DFT results

CrGdO3 (space group No. 62); DFT-r2SCAN (remark: the magnetic order is undecided); maximum on-site magnetic moment: 6.85 μ_B; saturation magnetisation μ_0M_s: 0.00 T; ferromagnetic stabilization energy relative to the lowest competing magnetic order: -31 meV per magnetic atom
AlFe2Tm (space group No. 194); DFT-r2SCAN (remark: 4f moments left out); maximum on-site magnetic moment: 2.42 μ_B; saturation magnetisation μ_0M_s: 0.00 T; absolute value of the spin polarization at EF: 0.00 %; ferromagnetic stabilization energy relative to the lowest competing magnetic order: -19 meV per magnetic atom
FeZnGe2O6 (space group No. 15); DFT-HSE06; maximum on-site magnetic moment: 3.50 μ_B; saturation magnetisation μ_0M_s: 0.00 T; ferromagnetic stabilization energy relative to the lowest competing magnetic order: -1 meV per magnetic atom
Ag16Ta15TcO48 (space group P1); DFT-r2SCAN; maximum on-site magnetic moment: 1.03 μ_B; saturation magnetisation μ_0M_s: 0.00 T; ferromagnetic stabilization energy relative to the lowest competing magnetic order: -4 meV per magnetic atom
IrSc3O7 (space group No. 20); DFT-r2SCAN; maximum on-site magnetic moment: 0.82 μ_B; saturation magnetisation μ_0M_s: 0.00 T; ferromagnetic stabilization energy relative to the lowest competing magnetic order: -26 meV per magnetic atom
Nb2Te3 (space group No. 12); DFT-r2SCAN (remark: the magnetic order is undecided); maximum on-site magnetic moment: 0.09 μ_B; saturation magnetisation μ_0M_s: 0.01 T; absolute value of the spin polarization at EF: 2 %; ferromagnetic stabilization energy relative to the lowest competing magnetic order: 0.0 meV per magnetic atom
Sr3Co2O6 (space group R-3c); r2SCAN+rVV10 (remark: the magnetic order is undecided); maximum on-site magnetic moment: 2.85 μ_B; saturation magnetisation μ_0M_s: 0.00 T; ferromagnetic stabilization energy relative to the lowest competing magnetic order: 0.0 meV per magnetic atom; vs observed: saturation moment per atom = 0.4091 μB (powder, in a saturating field, SQUID magnetometry)
TiYSi (space group No. 129); r2SCAN+rVV10; maximum on-site magnetic moment: 0.69 μ_B; saturation magnetisation μ_0M_s: 0.09 T; absolute value of the spin polarization at EF: 31 %; ferromagnetic stabilization energy relative to the lowest competing magnetic order: 39 meV per magnetic atom
W2Y5O12 (space group No. 12); r2SCAN+U+rVV10 (remark: the magnetic order is undecided); maximum on-site magnetic moment: 0.18 μ_B; saturation magnetisation μ_0M_s: 0.05 T; ferromagnetic stabilization energy relative to the lowest competing magnetic order: 0.0 meV per magnetic atom
A-site-ordered perovskite Ru4Cu3LaO12; DFT-PBEsol (remark: the magnetic order is undecided); maximum on-site magnetic moment: 0.21 μ_B; saturation magnetisation μ_0M_s: 0.09 T; absolute value of the spin polarization at EF: 7 %; ferromagnetic stabilization energy relative to the lowest competing magnetic order: 1 meV per magnetic atom
Ba2Ir3O10 (space group C2/m); DFT-r2SCAN; maximum on-site magnetic moment: 0.83 μ_B; saturation magnetisation μ_0M_s: 0.00 T; absolute value of the spin polarization at EF: 0.00 %
FeBiBa2Se5 (space group No. 62); r2SCAN+rVV10; maximum on-site magnetic moment: 3.49 μ_B; saturation magnetisation μ_0M_s: 0.00 T; ferromagnetic stabilization energy relative to the lowest competing magnetic order: -28 meV per magnetic atom
Zn18NiW17N36 (space group P3m1); DFT-r2SCAN; maximum on-site magnetic moment: 1.10 μ_B; saturation magnetisation μ_0M_s: 0.00 T
GdTe2 (space group No. 129); DFT-r2SCAN (remark: the magnetic order is undecided); maximum on-site magnetic moment: 7.05 μ_B; saturation magnetisation μ_0M_s: 0.00 T; absolute value of the spin polarization at EF: 0.00 %; ferromagnetic stabilization energy relative to the lowest competing magnetic order: -3 meV per magnetic atom
V3CaO8 (space group No. 11); r2SCAN+U (remark: the magnetic order is undecided); maximum on-site magnetic moment: 0.67 μ_B; saturation magnetisation μ_0M_s: 0.07 T; ferromagnetic stabilization energy relative to the lowest competing magnetic order: 0.0 meV per magnetic atom
Sn2Ni21B6 (space group No. 225); DFT-r2SCAN; maximum on-site magnetic moment: 0.65 μ_B; saturation magnetisation μ_0M_s: 0.07 T; absolute value of the spin polarization at EF: 15 %; ferromagnetic stabilization energy relative to the lowest competing magnetic order: 23 meV per magnetic atom